Tl2CrF6 (P-3m1) by PBEsol+SOC → D(E) averaged from about 0.2 eV below to about 0.2 eV above E_F 0.766 states/eV per atom, largest atomic spin magnetic moment 1.943 μ_B, max. abs. orbital moment on a single atom 0.090 μ_B
LaMnO3 (P4/mbm, tetragonal) by r2SCAN+rVV10 → D(E) averaged from about 0.2 eV below to about 0.2 eV above E_F 0.121 states/eV per atom, spin polarization around the Fermi energy 99.99 %, largest atomic spin magnetic moment 3.535 μ_B [lab value: LaMnO3 (Pnma): ordered moment 3.87 μB (for Mn)]
Hf3Pt (Cmcm, orthorhombic) by BLYP → D(E) averaged from about 0.2 eV below to about 0.2 eV above E_F 1.140 states/eV per atom
Hf5Fe (C2/m, monoclinic), +1.5% [001] uniaxial strain by DFT (PBEsol) → D(E) averaged from about 0.2 eV below to about 0.2 eV above E_F 1.068 states/eV per atom, energy relative to the unstrained structure 1.341 meV atom⁻¹, applied uniaxial stress (σ > 0 for tension) 1.555 GPa
NbV2Si (Ama2, orthorhombic), biaxially strained by +1% in the (100) plane, cell otherwise fixed by r2SCAN+SOC → D(E) averaged from about 0.2 eV below to about 0.2 eV above E_F 1.339 states/eV per atom, energy relative to the unstrained structure 4.458 meV atom⁻¹, mean in-plane stress σ_∥ (positive = tensile) 4.261 GPa
NbPt2SSe5 (P3m1, trigonal) by rev-vdW-DF2 → D(E) averaged from about 0.2 eV below to about 0.2 eV above E_F 0.328 states/eV per atom
AgPtAu6 (I4/mmm, tetragonal), biaxially strained by +2.25% in the (110) plane, cell otherwise fixed by DFT (r2SCAN) (remark: doubtful) → D(E) averaged from about 0.2 eV below to about 0.2 eV above E_F 0.295 states/eV per atom, energy relative to the unstrained structure 16.75 meV atom⁻¹
L21 TiFe2Al by DFT (LDA) → D(E) averaged from about 0.2 eV below to about 0.2 eV above E_F 0.968 states/eV per atom, average band velocity magnitude at E_F 2.249 10⁵ m/s, spin polarization around the Fermi energy -55.35 %, largest atomic spin magnetic moment 0.500 μ_B
Ru2NiCu5 (C2/m, monoclinic), at 20 gigapascals by DFT (PBEsol) → D(E) averaged from about 0.2 eV below to about 0.2 eV above E_F 0.764 states/eV per atom
TiAu3 (Pmmn, orthorhombic) by DFT (r2SCAN) → D(E) averaged from about 0.2 eV below to about 0.2 eV above E_F 0.636 states/eV per atom
hexagonal PtSn, shear strain of +1.2% between the [11-20] and [1-100] directions by DFT (r2SCAN) → D(E) averaged from about 0.2 eV below to about 0.2 eV above E_F 0.351 states/eV per atom, average band velocity magnitude at E_F 10.14 10⁵ m/s, energy relative to the unstrained structure 0.199 meV atom⁻¹, shear stress 0.278 GPa
Ir5InAl4 (P4/mmm) by DFT (r2SCAN) → D(E) averaged from about 0.2 eV below to about 0.2 eV above E_F 0.227 states/eV per atom, isotropic shear modulus μ (Hill approximation) 114.5 GPa, E_Hill 295.2 GPa, single-crystal elastic constant C11 413.6 GPa, single-crystal elastic constant C12 131.4 GPa, single-crystal elastic constant C13 164.7 GPa